Simulation summary

LAK predicts that hexagonal close-packed nickel (+0.75% shear, axes [0001] and [1-100]) has an electronic density of states near the Fermi level (within about 0.2 eV) of 0.996 states/eV per atom, a Fermi velocity averaged over the Fermi surface of 3.801 10⁵ m/s, a spin polarization P close to the Fermi level of -74.79 % and a largest on-site spin moment of 0.778 Bohr magnetons. Experimentally, unstrained Ni (Fm-3m) has an ordered moment of 0.6 μB (for Ni, reduced to saturation at 0 K).
rMS-RPBEl gives C3Ge3Si4 [R3m] (uniaxially strained by +1.5% along [11-20]) an electronic density of states near the Fermi level (within about 0.2 eV) of 0.122 states/eV per atom.